DFT results

Sm2TiAlO6 (R-3) by DFT-PBE => density ρ 6.877 g/cm³, average nearest-neighbour interatomic distance 2.030 Å, lattice constant a 5.458 Å, unit cell dimension c 13.24 Å, Sm-site bond length averaged over the 12 nearest neighbours 2.727 Å
Fe3Rh3AsP2 (Pm) by DFT-PBE => density ρ 8.669 g/cm³, average nearest-neighbour interatomic distance 2.349 Å, lattice constant a 6.091 Å, b 3.544 Å, unit cell dimension c 6.123 Å, β (conventional cell) 117.3 °
zirconium tantalum carbide ZrTaC2 (No. 25) by DFT-PBE => density ρ 9.774 g/cm³, average nearest-neighbour interatomic distance 2.281 Å, lattice constant a 2.895 Å, b 3.151 Å, unit cell dimension c 5.516 Å, C-site bond length averaged over the 12 nearest neighbours 2.670 Å
TiGe2 (Cmcm) by DFT-r2SCAN => density ρ 6.651 g/cm³, average nearest-neighbour interatomic distance 2.603 Å, lattice constant a 3.656 Å, b 14.35 Å, unit cell dimension c 3.677 Å, minimum distance from Ti to any other atom 2.671 Å; vs measured: TiGe2 (TiSi2 type, Fddd): density 6.69 g/cm³ (X-ray)
GdInPb (P63/mmc) by DFT-PBE => density ρ 9.229 g/cm³, average nearest-neighbour interatomic distance 3.221 Å, lattice constant a 5.316 Å, unit cell dimension c 7.048 Å, In-site bond length averaged over the 3 nearest neighbours 3.069 Å
lanthanum magnesium tin oxide La2MgSnO6 (No. 123) by DFT-PBEsol => density ρ 6.789 g/cm³, average nearest-neighbour interatomic distance 2.119 Å, lattice constant a 3.971 Å, unit cell dimension c 8.015 Å, Mg-site bond length averaged over the 6 nearest neighbours 1.989 Å
As2GaIn2N (No. 156) by DFT-PBEsol => density ρ 5.871 g/cm³, average nearest-neighbour interatomic distance 2.319 Å, lattice constant a 3.925 Å, unit cell dimension c 9.819 Å, N-site bond length averaged over the 4 nearest neighbours 2.287 Å
potassium sodium telluride KNaTe (No. 62) by DFT-PBEsol => density ρ 3.179 g/cm³, average nearest-neighbour interatomic distance 3.239 Å, lattice constant a 8.468 Å, b 5.062 Å, unit cell dimension c 9.246 Å, Te-site bond length averaged over the 9 nearest neighbours 3.386 Å; vs measured: a = 8.521 Å (Guinier X-ray powder diffraction, on the paper's own axes)